Simulation summary

* rhombohedral Rh4CuAl3 (R-3m): DFT (PBEsol) volume 13.0 Å³/atom
* Cs2GeCl5Br (I4mm), -1.5% uniaxial strain along [001]: DFT (r2SCAN) volume 31.2 Å³/atom
* monoclinic ordered Sr0.5Ca1.5Ge3 (Pm): DFT (r2SCAN) formation energy -0.38 eV/atom
* monoclinic C14H10P2 (P2_1/c): DFT-LDA calculated band gap 2.11 eV
* cubic Ir3Ga (Fm-3m): BEEF-vdW volume 15.0 Å³/atom
* CaAu4In2 (I4/mmm), -2% biaxial strain in the (100) plane: PET-OMat-S (machine-learned potential) energy relative to the unstrained cell 4.959 meV/atom, mean in-plane stress, positive in tension -2.070 GPa
* rhombohedral Mg2NiCu3 (R-3m): RPA@r2SCAN formation energy -0.15 eV/atom
* rhombohedral AuCuF6 (R-3): hybrid DFT (HSE06) (remark: doubtful) calculated band gap 0.41 eV
* TaTiNb4Ge4 (P4/m): DFT (r2SCAN) density of states within about 0.2 eV of the Fermi level 0.505 states/eV per atom
* trigonal ordered SnSe1.5Te0.5 (P3m1): PET-OMat-S (machine-learned potential) (remark: doubtful: it includes the strain energy of another functional's geometry) formation energy -0.10 eV/atom
* Mg2SeS (P-4m2), -3% uniaxial strain along [100]: DFT-LDA (remark: doubtful) hole mass (harmonic mean over directions) 0.816 m_e
* trigonal ZnO (P3m1), (0001) in-plane biaxial strain of +3.6%, no out-of-plane cell relaxation: DFT (PBEsol) hole mass (harmonic mean over directions) 0.327 m_e, median energy of the optical transitions 4.976 eV, energy relative to the unstrained cell 28.70 meV/atom, mean in-plane stress, positive in tension 10.25 GPa; vs experiment: unstrained ZnO (P63mc): hole mass = 0.59 m_e (overall value)
* orthorhombic ordered GeS0.5Se0.5 (Pmn2_1), +0.8% (010) biaxial strain: rev-vdW-DF2 hole mass (harmonic mean over directions) 0.341 m_e, energy relative to the unstrained cell 0.717 meV/atom, mean in-plane stress, positive in tension 0.750 GPa
* monoclinic Mg6S5Te (C2): DFT-LDA mean electron effective mass 0.22 m_e
* CdSbTe2Cl (C2/m): MACE-MPA-0 (machine-learned potential) volume 34.1 Å³/atom
* Mn2FeNi9 (P-3m1): HISS density of states within about 0.4 eV of the Fermi level 0.207 states/eV per atom, spin polarisation near the Fermi level -8.12 %, largest spin moment on one atom 4.065 μB
* TiSiO4 (I41/a): DFT (r2SCAN) volume 8.9 Å³/atom
* monoclinic Pt2AgAuGa4 (Pm): r2SCAN+SOC density of states within about 0.2 eV of the Fermi level 0.251 states/eV per atom
* AgIrRh4Ni2Al8 (Imm2): PET-OMat-S (machine-learned potential) (remark: without LO-TO splitting) highest zone-center phonon frequency 383 cm-1
* monoclinic Cs2NiIClBr2 (Pm), in the unit cell of Cs2PtIClBr2: DFT (r2SCAN) shear modulus (Hill average) 5.59 GPa, Young's modulus (Hill average) 13.85 GPa, Poisson's ratio (Hill average) 0.240, longitudinal speed of sound in a polycrystal 2.130 km/s, transverse speed of sound in a polycrystal 1.246 km/s
* tetragonal ordered Al0.8Ga0.2P (I-4): PET-MAD-S 1.6 (machine-learned potential) volume 20.5 Å³/atom
* CaRuN3 (Cmcm): OFR2 density of states within about 0.2 eV of the Fermi level 0.459 states/eV per atom
* tetragonal Zn4MnSe4Te (I-4): PBEsol+DMFT largest lasting moment of a d shell in the paramagnet 4.828 μB, largest instantaneous moment of a d shell 4.846 μB
* orthorhombic Ti2TaAlIr4Pt8 (Fmm2): DFT (PBEsol) formation energy -0.76 eV/atom
* Fe4IrRhSi2 (P-4m2): hybrid DFT (HSE06) formation energy -0.45 eV/atom
* tetragonal AgIn3Sb2Te2 (P-4m2): DFT (r2SCAN) (remark: without LO-TO splitting) highest zone-center phonon frequency 181 cm-1
* TaCu2 (Fd-3m): MACE-MPA-0 (machine-learned potential) formation energy 0.13 eV/atom
* melilite-type Sr2MnGe2OS6, non-spin-polarized: DFT (r2SCAN) volume 22.6 Å³/atom; vs experiment: Sr2MnGe2OS6 (P-421m): volume = 23.42 Å³/atom (293 K, diffraction)
* AuAl (P21/m), +1.5% uniaxial strain along [001], other dimensions held: r2SCAN+rVV10 density of states within about 0.2 eV of the Fermi level 0.225 states/eV per atom
* tetragonal Ni3Pt4Cu (P4/mmm), uniaxial strain ∥ [001]: +3%, transverse dimensions constant: DFT (PBEsol) net magnetic moment 0.41 μB/atom
* monoclinic Mo2WNi3AlGe2 (Pm): SevenNet-0 (machine-learned potential) (remark: doubtful: it relaxed to a cell whose proportions differ from the given one's by over 8%; without LO-TO splitting) highest zone-center phonon frequency 370 cm-1
* tetragonal Zr2PtIr3Si4 (P-4m2): DFT (PBEsol) volume 15.6 Å³/atom